crystal  symmetry  case  expt.  functional  remark  result
CdZn3Se2Te2  Cm  +2.4% biaxial strain in the (001) plane  -  DFT-PBEsol  -  lowest optical phonon at the zone centre (negative if imaginary) 39.10 cm⁻¹
Ir2Ni  P-3m1  -  -  HISS  -  density of states within about 0.2 eV of the Fermi level 0.430 states/eV per atom; spin polarisation near the Fermi level 12.97 %; largest spin moment on one atom 1.375 μB
InAlAsSb  P-4m2  -  -  PET-MAD-S 1.6 (machine-learned potential)  -  volume 29 Å³/atom
WCo2  Immm  -  -  rev-vdW-DF2  -  magnetic moment 0.3 μB/atom
TaAs  I41md  -  highest zone-centre phonon = 261 cm⁻¹ (at room temperature, by polarised Raman scattering, on a single crystal)  SevenNet-0+D3(BJ) (machine-learned potential)  without LO-TO splitting  highest zone-center phonon 228 cm-1
V2Cu3Pd3  C222  -  -  DFT-r2SCAN  not the ground state  mean distance from Cu to its 12 nearest neighbours 2.668 Å
La2YInN  P4/mmm  -  -  PET-OMAD-S (machine-learned potential)  -  volume 25 Å³/atom
CaVB4  P6/mmm  -  -  DFT-r2SCAN  -  volume 10 Å³/atom